First-principles data

CoNiCu2 [P3m1], -2% biaxial strain in the (0001) plane by DFT-LDA -> calculated band-gap energy 0.00 eV
GeSi4C [P3m1, trigonal] by DFT (PBE) -> calculated band-gap energy 0.00 eV
ordered Sr3Si0.5Ge0.5O [Pmma, orthorhombic] by HSE03 -> calculated band-gap energy 0.53 eV
Al5GaSb6 [Pm, monoclinic], [010]–[100] shear strain: +3.38% by PBE+D3(BJ) -> calculated band-gap energy 0.76 eV
GeSiN2O [P21, monoclinic], +2% uniaxial deformation along [010] by GW (G0W0 from PBEsol) -> calculated band-gap energy 5.65 eV
AuCuCl2 [R3m], at 1.5 GPa by GLLB-SC -> calculated band-gap energy 1.13 eV
SnSi3C4 [P-43m], +0.5% biaxial strain in the (111) plane by PBE0@PBE -> calculated band-gap energy 3.11 eV
hexagonal BN by WC -> calculated band-gap energy 3.46 eV; vs measured: band gap = 5.97 eV (hexagonal, single crystal)
wurtzite MgTe, biaxial ε∥ = +1%, (0001) plane by DFT (PBEsol) -> calculated band-gap energy 2.14 eV; vs measured: unstrained MgTe (β, wurtzite, P63mc): band gap = 3.49 eV (direct)
Si6C5Ge [Cm, monoclinic] by r2SCAN meta-GGA -> calculated band-gap energy 0.00 eV
HfCaAsBr [Pmm2, orthorhombic] by HSEsol -> calculated band-gap energy 0.00 eV
MnRu2Ge [Fm-3m] by PW91 (remark: not the ground state) -> calculated band-gap energy 0.00 eV
ordered Si0.375Ge0.625 [P-43m, cubic] by HSE06 hybrid DFT -> calculated band-gap energy 0.91 eV
AlInMgO4 [Imma, orthorhombic], uniaxial strain ∥ [001]: +2%, transverse dimensions constant by HSE06@PBE -> calculated band-gap energy 4.18 eV
ordered Cs0.5Li0.5TaO3 [Fm-3m, cubic] by HSE06@PBE -> calculated band-gap energy 3.90 eV
Sn6Mn6Mg [P6/mmm, hexagonal], biaxial ε∥ = -1%, (0001) plane by DFT (PBEsol) -> calculated band-gap energy 0.00 eV
ceria (CeO2) by HSEsol -> calculated band-gap energy 3.61 eV; vs measured: band gap = 3.2 eV (fluorite, single crystal, UV-visible absorption)
Si7C6Ge [R3m], at 6 GPa by DFT-LDA -> calculated band-gap energy 0.00 eV
SnFe6LiGe3 [R3m, rhombohedral], biaxial ε∥ = -2.4%, (0001) plane by DFT (PBEsol) -> calculated band-gap energy 0.00 eV
Ga3As2Sb [Cm, monoclinic] by DFT-LDA -> calculated band-gap energy 0.00 eV
Ti2SnPb3O9 [Pm, monoclinic] by DFT (PBEsol) -> calculated band-gap energy 2.17 eV
Ga6PAs4Sb [R3, rhombohedral], constrained to the In6PAs4Sb lattice by HSE06 hybrid DFT -> calculated band-gap energy 0.00 eV
HfTaS2Se2, sheet by WC -> calculated band-gap energy 0.00 eV
Li3N [P6/mmm, hexagonal], -1% uniaxial deformation along [0001] by r2SCAN meta-GGA -> calculated band-gap energy 1.46 eV; vs measured: unstrained Li3N (P6/mmm): band gap = 2.2 eV (300 K)
AlGa2SbAs2 [P3m1, trigonal] by HSE06 hybrid DFT -> calculated band-gap energy 0.49 eV
MoSe2, two-dimensional (2D) nanosheet, uniaxial strain εyy = +1.2%, y in-plane and ⊥ shortest lattice vector by HSE06@PBE -> calculated band-gap energy 1.86 eV
ordered In0.5Ga0.25Al0.25As [P-42m, tetragonal], constrained to the In2GaAlSb4 lattice by B3LYP (remark: doubtful: the run may have ended in a false, metastable or unconverged electronic or spin state) -> calculated band-gap energy 0.64 eV
ordered Ga0.5Al0.5N [Pmc21, orthorhombic] by DFT (PBEsol) -> calculated band-gap energy 2.96 eV
ZB GaAs by DFT (PBEsol) -> calculated band-gap energy 0.38 eV; vs measured: band gap = 1.43 eV (sphalerite, at Γ)
MnSe2O6 [P21/c] by r²SCANh -> calculated band-gap energy 2.73 eV
ordered MoS1.5Te0.25Se0.25, two-dimensional (2D) nanosheet, biaxial in-plane strain ε = +3% by DFT (PBEsol) -> calculated band-gap energy 1.09 eV
B3 ZnO, biaxial ε∥ = -1%, (111) plane by GW (G0W0 from PBE) -> calculated band-gap energy 1.69 eV; vs measured: unstrained ZnO (zinc blende, F-43m): band gap = 3.27 eV